{"compound": "carbon dioxide", "space_group": "P4_2/mnm", "system": "at a pressure of 4 GPa", "method": "GW (G0W0 from PBE)", "calculated VBM–CBM gap [eV]": 10.14}
{"compound": "Pd2Rh2SbAs", "space_group": "P4mm", "system": "[110] axis strained by +2%, remaining dimensions unchanged", "method": "r²SCAN+SOC", "calculated VBM–CBM gap [eV]": 0.00}
{"compound": "C6H12N2PdS4", "space_group": "P-1", "method": "r²SCAN+D3(BJ)", "calculated VBM–CBM gap [eV]": 2.31}
{"compound": "chalcopyrite silver aluminium diselenide", "space_group": "I-42d", "system": "uniaxially strained by +0.5% along [001]", "method": "WC", "calculated VBM–CBM gap [eV]": 1.03, "measured": "unstrained AgAlSe2 (I-42d): band gap 2.55 eV"}
{"compound": "Ti2AgLi3Cs4Te8", "space_group": "C2", "system": "+2% biaxial strain parallel to (001)", "method": "optB88-vdW", "calculated VBM–CBM gap [eV]": 1.35}
{"compound": "WY6O12", "space_group": "R-3", "system": "uniaxially strained by +2% along [0001]", "method": "HSE06", "calculated VBM–CBM gap [eV]": 4.68}
{"compound": "GaCd2CuS4", "space_group": "Pmn2_1", "system": "using the CuCd2GaSe4 cell parameters", "method": "LDA", "remark": "doubtful: the gap is so narrow that the bands may be crossed or inverted", "calculated VBM–CBM gap [eV]": 0.10}
{"compound": "Cd8Mg2S6TeSe3", "space_group": "Pm", "system": "at a pressure of 2 GPa", "method": "HSEsol", "calculated VBM–CBM gap [eV]": 1.64}
{"compound": "orthorhombic-I HfO2", "space_group": "Pbca", "system": "+2% uniaxial strain along [100], other dimensions held", "method": "HSE06", "calculated VBM–CBM gap [eV]": 5.86, "measured": "unstrained HfO2 (monoclinic, P21/c): band gap 5.7 eV"}
{"compound": "Zr6Ag7F31", "space_group": "R-3", "system": "uniaxially strained by -1% along [11-20]", "method": "evGW0@r²SCAN", "calculated VBM–CBM gap [eV]": 6.28}
{"compound": "Co8Nb3Sc", "space_group": "R3m", "system": "using the ScZr3Co8 cell parameters", "method": "PBEsol", "calculated VBM–CBM gap [eV]": 0.00}
{"compound": "PbSnCdMgS4", "space_group": "I-4", "method": "CAM-B3LYP", "calculated VBM–CBM gap [eV]": 3.99}
{"compound": "Cu3AsS3Se", "space_group": "Cm", "system": "-2.25% biaxial strain parallel to (010)", "method": "HSE12s", "remark": "doubtful", "calculated VBM–CBM gap [eV]": 0.65}
{"compound": "PdSi2", "space_group": "C2/m", "method": "r2SCAN", "calculated VBM–CBM gap [eV]": 0.00}
{"compound": "Pt4Zr4CN", "space_group": "C2/m", "system": "on the lattice of Hf4Zr4CN", "method": "HSE12s", "calculated VBM–CBM gap [eV]": 0.00}
{"compound": "Sc3P2Bi", "space_group": "P6_3/mmc", "system": "uniaxially strained by -4.5% along [0001]", "method": "rSCAN", "calculated VBM–CBM gap [eV]": 0.00}
{"compound": "Au2AgCsSe2", "space_group": "C2/m", "system": "33% unlike-species pairs, C2/m ordering", "method": "PBEsol", "calculated VBM–CBM gap [eV]": 1.38}
{"compound": "AlRu4Nb2Ti", "space_group": "R-3m", "system": "+2% biaxial strain parallel to (0001)", "method": "TM", "calculated VBM–CBM gap [eV]": 0.00}
{"compound": "Ag3NbSe2Te2", "space_group": "Fmm2", "method": "HISS", "calculated VBM–CBM gap [eV]": 1.34}
{"compound": "silicon(IV) selenide", "space_group": "P-3m1", "system": "under biaxial strain of +2.25% in the (0001) plane, other dimensions fixed", "method": "M06-SX", "calculated VBM–CBM gap [eV]": 1.39, "measured": "unstrained SiSe2 (phase not stated): band gap 2.4 eV"}
{"compound": "AlHf2NbO8", "space_group": "I-4m2", "method": "DD-RSH-CAM", "calculated VBM–CBM gap [eV]": 5.30}
{"compound": "Cd5ZnBa5", "space_group": "Amm2", "system": "+2% biaxial strain parallel to (001)", "method": "HSE06", "calculated VBM–CBM gap [eV]": 0.00}
{"compound": "copper germanium telluride", "space_group": "Imm2", "system": "uniaxially strained by -0.5% along [001]", "method": "HSE06", "calculated VBM–CBM gap [eV]": 0.00}
{"compound": "In2Al4P3Sb3", "space_group": "P3m1", "method": "revPBE0", "calculated VBM–CBM gap [eV]": 1.04}